{"formula": "rhombohedral Al2Se3", "sg": "R3", "xc": "r²SCAN", "cell length a [Å]": 6.702, "unit-cell edge length c [Å]": 19.28, "density [g cm⁻³]": 3.864, "mean nearest-neighbour distance [Å]": 2.348, "smallest first-neighbour distance of selenium [Å]": 2.283, "distance from selenium to the furthest atom in its first coordination sphere [Å]": 2.735, "experiment": "Al2Se3 (defect wurtzite, P63mc): density = 3.91 g/cm³"}
{"formula": "orthorhombic AgCu2Sn", "sg": "Pmm2", "xc": "MACE-MPA-0 (machine-learned potential)", "bulk modulus [GPa]": 87}
{"formula": "monoclinic Co2PtNiSi4", "sg": "Pm", "case": "(010) plane strained biaxially by +1%", "xc": "PBEsol", "distance from silicon to the furthest atom in its first coordination sphere [Å]": 2.693, "out-of-plane strain normal to (010) [%]": -1.626}
{"formula": "GaNbS2Se2", "sg": "Pm", "xc": "PET-OMat-S (machine-learned potential)", "remark": "doubtful: it includes the strain energy of another functional's geometry", "E_f [eV per atom]": -0.6}
{"formula": "NaZnHBr2", "sg": "Pmmm", "case": "at 15 GPa", "xc": "PBEsol", "direction-averaged hole mass mh (harmonic mean) [m₀]": 0.658}
{"formula": "shandite-type Co3Sn2S2", "case": "(11-20) plane strained biaxially by -1%", "xc": "LDA", "calculated energy gap [eV]": 0.0, "experiment": "unstrained Co3Sn2S2 (R-3m): band gap = 0 eV (metallic, no gap)"}
{"formula": "tetragonal IrPtAgAl", "sg": "P4mm", "xc": "WC", "N(E) within ~0.2 eV of EF [states/eV per atom]": 0.668, "average band velocity magnitude at EF [10⁵ m/s]": 4.640}
{"formula": "half-Heusler YPtBi", "xc": "PBEsol", "mean atomic volume [Å³ per atom]": 25}
{"formula": "vacancy-ordered double perovskite Cs2TeCl6", "xc": "r²SCAN", "remark": "without LO-TO splitting", "highest Γ-point phonon frequency [1/cm]": 282, "experiment": "highest zone-centre phonon = 286 cm⁻¹ (powder, Raman)"}
{"formula": "rhombohedral MnNi4", "sg": "R-3m", "xc": "MACE-MPA-0 (machine-learned potential)", "remark": "without LO-TO splitting", "highest Γ-point phonon frequency [1/cm]": 264}
{"formula": "AlB2-type CrB2", "case": "at 16 GPa", "xc": "PBE", "calculated energy gap [eV]": 0.0, "experiment": "CrB2 (P6/mmm) at ambient pressure: band gap = 0 eV (a metal, no gap)"}
{"formula": "hexagonal NbMoN2", "sg": "P-6m2", "xc": "PBEsol", "density [g cm⁻³]": 8.900, "mean nearest-neighbour distance [Å]": 2.163, "cell length a [Å]": 2.930, "unit-cell edge length c [Å]": 5.443, "avg. NN distance at the Nb site (6 neighbors) [Å]": 2.188}